Simulation summary

Pt2Pd4Ge2Si (Pm, monoclinic) by DFT-PBE => volume 15.3 Å³ per atom
W2S3Te (P-3m1), P3m1 order with 5% unlike pairs by vdW-DF-cx (remark: doubtful: the gap is so narrow that the bands may be inverted) => hole mass (harmonic mean over directions) 0.683 m_e
LaRu2As2 (I4/mmm, tetragonal) by DFT-PBE => density 8.492 g/cm³, mean distance to the nearest neighbour 2.617 Å, lattice constant a 4.205 Å, lattice constant c 10.86 Å, mean distance from the Ru site to its 4 nearest neighbours 2.442 Å [expt.: a = 4.183, c = 10.59 Å (polycrystal)]
LiCdC12 (P6/mmm, hexagonal) by DFT-r2SCAN (remark: doubtful: it relaxed to a cell whose proportions differ from the given one's by over 8%) => formation energy -0.05 eV per atom
BP (P-6m2) by GFN1-xTB (tight binding) => computed band gap 0.00 eV [expt.: BP (F-43m): band gap 2.2 eV (powder, optical spectroscopy)]
PbC3O8 (Cmmm, orthorhombic) by MACE-MPA-0 (machine-learned potential) => lowest optical phonon at the zone centre (negative if imaginary) -676.4 cm⁻¹
MgZn3O4 (P3m1, trigonal), -1% isotropic strain within the (0001) plane by DFT-PBEsol => computed band gap 1.13 eV [expt.: Mg0.25Zn0.75O (alloy, wurtzite, P63mc): band gap 3.8 eV (film, 300 K, optical absorption)]
SnSe (Cmcm, orthorhombic), uniaxially strained by -0.5% along [100] by HSE06@PBE => computed band gap 0.73 eV [expt.: unstrained SnSe (orthorhombic GeS type, Pnma): band gap 0.9 eV]
LuNbO4 (I41/amd, tetragonal) by DFT-PBEsol => density 6.599 g/cm³, mean distance to the nearest neighbour 1.903 Å, lattice constant a 7.135 Å, lattice constant c 6.561 Å, mean distance from the Lu site to its 8 nearest neighbours 2.359 Å
Th2BiO2I (P4mm) by DFT-r2SCAN (remark: doubtful: it relaxed to a cell whose proportions differ from the given one's by over 8%) => bulk modulus 27 GPa
In4P2AsSb (Pm, monoclinic) by DFT-PBEsol => volume 28.3 Å³ per atom
Fe3Ge (Pm-3m, cubic), -1.5% strain along the [110] axis, no transverse cell relaxation by DFT-PBEsol => mean distance to the nearest neighbour 2.505 Å, shortest distance from Fe to its first shell of neighbours 2.505 Å, longest distance from Fe to its first shell of neighbours 2.543 Å